Simulation summary

In experiments on unstrained GaP (F-43m), the volume is 20.24 Å³/atom (diffraction). wurtzite GaP (P63mc) (-0.5% biaxial strain in the (0001) plane) was studied in PBE, where its volume equals 20.7 Å3/atom. Experimentally, unstrained HfPtSi (Pnma) has a volume of 15.91 Å³/atom (diffraction). HfPtSi (F-43m) (-1% biaxial strain in the (110) plane) was studied in MS2, where its volume equals 18.2 Å3/atom. Ga3PBi2 (Imm2) was studied in r2SCAN, where its volume equals 27.5 Å3/atom. Within LDA, PbNi2O3 (Cmmm) (remark: doubtful) is found to have a volume of 12.9 Å3/atom.